At the PBE+D3(BJ) level, orthorhombic AgAuS (space group Fddd) shows a mean atomic volume of 20.6 Å3/atom. At the DFT-PBE level, monoclinic ordered Sc₀.₈₇₅In₀.₁₂₅N (space group C2/m) shows a mean atomic volume of 11.7 Å3/atom. According to PET-MAD-S 1.6 (machine-learned potential), cubic InIr₄LiO₈ (space group F4̄3m) (under biaxial strain of -2% in the (001) plane) has a mean atomic volume of 11.8 Å3/atom. As measured, InO3Y (P63cm) has a volume of 13.86 Å³/atom (diffraction). At the DFT-r2SCAN level, rhombohedral InO₃Y (space group R32) shows a mean atomic volume of 13.7 Å3/atom. According to DFT-PBEsol, monoclinic PdPt₃Si₄ (space group Pm) has a mean atomic volume of 14.8 Å3/atom. According to PBE+U, triclinic Ca₂O₅PdV (space group P1̄) has a mean atomic volume of 12.2 Å3/atom. According to r2SCAN+rVV10, hexagonal BGaN₂ (space group P6̄m2) has a mean atomic volume of 12.5 Å3/atom. According to LDA+U, O1-NiO₂ (space group P3̄m1) has a mean atomic volume of 9.0 Å3/atom.